DFT results

When SnO (P4/nmm) is measured, the volume is 17.48 Å³/atom (diffraction). Within PBE+D3(BJ), romarchite (SnO) is found to have a mean atomic volume of 17.5 Å³ per atom. Within r2SCAN, the neutral point defect N<sub>i</sub> in hexagonal MnB<sub>2</sub> (space group P6/mmm) (B-rich case, periodic cell with 24 atoms) (remark: doubtful: it includes the strain energy of another functional's geometry) is found to have a defect formation energy of 6.44 eV. Within r2SCAN, a hexagonal CsCaBr<sub>3</sub>(10-10) slab (space group P6<sub>3</sub>/mmc) (6.7 Å thick film) is found to have a calculated E<sub>g</sub> (direct) of 5.065 eV. Within AM05, a neutral P vacancy (next to 4 In) in InGaP2 (space group P3m1) (32-atom cell, from the pure elements) (remark: doubtful: it includes the strain energy of another functional's geometry) is found to have a defect formation energy of 1.70 eV. a rhombohedral GaAlP<sub>2</sub>(11-20) slab (space group R3m) (3.9 Å thick film) was studied in PBE (remark: doubtful: it includes the strain energy of another functional's geometry), where its γ<sub>surf</sub> equals 0.69 J m-2. C substituting for N (next to 4 Al) in InAlN2 (space group P3m1) (25% C) was studied in PBEsol0 (remark: doubtful), where its total magnetic moment per cell equals 0.277 Bohr magnetons and its largest on-site spin moment equals 0.099 Bohr magnetons. In experiments on undoped RuSi (P213), the band gap is 0.31 eV (activated resistivity). Within HSE06@PBE, the point defect Ge<sub>Si</sub> in FeSi-type RuSi (space group P2<sub>1</sub>3) (1 in every 16 substituted) is found to have a calculated largest E<sub>g</sub> near the Fermi energy of 0.727 eV and a calculated electronic gap between occupied and empty levels of 0.727 eV. Within PBEsol, a hexagonal-diamond Ge(11-20) slab (space group P6<sub>3</sub>/mmc) (10.0 Å thick hydrogen-passivated film) is found to have an ionization potential (IP) of 4.46 eV. Within PBE, In2CS (space group R3m) is found to have a c<sub>44</sub> of 19.79 GPa. a hexagonal Nb<sub>3</sub>Te<sub>4</sub>(0001) slab (space group P6<sub>3</sub>/m) (7.3 Å thick film) was studied in PBE, where its density of states within about 0.2 eV of the Fermi energy equals 0.719 states/eV per atom. The neutral point defect Ge<sub>C</sub> in trigonal Ge<sub>5</sub>Si<sub>2</sub>C (space group P3m1) (biaxial ε<sub>∥</sub> = -0.5%, (0001) plane in the ordered lattice's basis, cell size 32 atoms, μ<sub>i</sub> at pure-element values) was studied in PET-OMAD-S (machine-learned potential), where its defect formation energy equals -1.88 eV. Within r2SCAN, a monoclinic RuCoSi<sub>2</sub>(001) slab (space group P2<sub>1</sub>) (4.6 Å thick film) is found to have an E<sub>vac</sub> − E<sub>F</sub> of 4.54 eV. Within revPBE, trigonal AgGaO<sub>2</sub> (space group P3m1) (remark: doubtful) is found to have a density of states within about 0.2 eV of the Fermi energy of 0.192 states/eV per atom. Within revTPSS, the point defect Br<sub>Se</sub> in a sheet of HfSe<sub>2</sub> (dopant: Br, 12.5%) (remark: doubtful) is found to have an E<sub>vac</sub> − E<sub>F</sub> of 4.95 eV. A neutral H interstitial in monoclinic ZrO2 (space group P21/c) (24-atom cell, Zr-rich) was studied in MACE-MPA-0 (machine-learned potential), where its defect formation energy equals 0.28 eV. a rhombohedral Zr<sub>2</sub>CN(11-20) slab (space group R-3m) (8.2 Å thick film) was studied in PBEsol, where its mean nearest-neighbour distance equals 2.203 angstrom, its z<sub>max</sub> − z<sub>min</sub> of the slab's atomic positions equals 6.477 angstrom and its smallest interatomic separation equals 2.157 angstrom. Experimentally, CrSb (P63/mmc) has a = 4.12, c = 5.44 Å (hexagonal NiAs-type, single crystal, X-ray diffraction) and a density of 7.11 g/cm³. NiAs-type CrSb (space group P6<sub>3</sub>/mmc) was studied in LDA, where its lattice constant a equals 3.896 angstrom, its cell length c equals 5.616 angstrom, its crystallographic density D<sub>x</sub> equals 7.816 g cm⁻³, its mean nearest-neighbour distance equals 2.652 angstrom and its smallest interatomic separation equals 2.652 angstrom. a monoclinic LaYO<sub>3</sub>(010) slab (space group P2<sub>1</sub>/m) (5.7 Å thick film) was studied in PBE, where its ionization potential (IP) equals 3.87 eV. An atomically thin sheet of GaTe was studied in HSE06+D3(BJ), where its ionization potential (IP) equals 5.47 eV. The neutral point defect Va<sub>Sn</sub> (next to 4 Ge) in trigonal SnGe (space group P-3m1) (32 atoms/cell) was studied in PBEsol, where its density of states within about 0.4 eV of the Fermi energy equals 0.235 states/eV per atom. Within rSCAN, an atomically thin sheet of hexagonal GeC (space group P6<sub>3</sub>/mmc) (2-layer slab) is found to have a calculated E<sub>g</sub> (direct) of 1.369 eV. Within r2SCAN, the neutral point defect Va<sub>Al</sub> (next to 2 As and 2 P) in orthorhombic Al<sub>3</sub>PAs<sub>2</sub> (space group Imm2) (30 atoms/cell) (remark: doubtful: the moment doesn't fit the electron count, so bands are partly filled on this k-mesh) is found to have a total magnetic moment per cell of 1.368 Bohr magnetons and a largest on-site spin moment of 0.308 Bohr magnetons. a tetragonal RbKBrI(110) slab (space group P4/mmm) (3.5 Å thick film) was studied in PBE, where its electron affinity equals 1.67 eV. orthorhombic PdGe was studied in LDA, where its enthalpy of formation equals -0.52 eV/atom.